Calculated properties

* MgPd5 (R32, #155): r2SCAN volume 15.1 Å³ per atom
* InK3P2 (Ibam, #72): HSE06 volume 31.7 Å³ per atom
* wurtzite-stannite CdGeLi2S4: r2SCAN volume 21.3 Å³ per atom [expt.: volume = 21.10 Å³/atom (296 K, diffraction)]
* titanium dioxide-II (Pbcn, #60): r2SCAN volume 10.2 Å³ per atom [expt.: TiO2 (P42/mnm): volume = 10.39 Å³/atom (diffraction)]
* V2(SO4)3 (R-3): r2SCAN+U volume 12.9 Å³ per atom
* As2Ca2OSr2 (I4/mmm, #139): r2SCAN+rVV10 volume 24.3 Å³ per atom
* YZnPO (R-3m): HSE06 volume 16.5 Å³ per atom
* As2Se (P-3m1, #164): r2SCAN+D4 volume 23.0 Å³ per atom
* AgOs2Pr5 (I4/mcm, #140): PBEsol volume 26.6 Å³ per atom
* CuZnGa4 (I4/mcm): r2SCAN volume 16.0 Å³ per atom
* BaNiTeO6 (P312): r2SCAN+U volume 14.3 Å³ per atom
* Bi2MgO5 (Pbca): r2SCAN volume 14.0 Å³ per atom
* Bi2Cd2Na (P4/nmm, #129): r2SCAN+rVV10 volume 31.3 Å³ per atom
* TlZn3GaO6 (R3m): r2SCAN volume 12.1 Å³ per atom
* Cu2MgS3SiTe (Cm, #8): r2SCAN volume 20.6 Å³ per atom
* ZnAlAsSe (Pmn21): HSE06 volume 23.0 Å³ per atom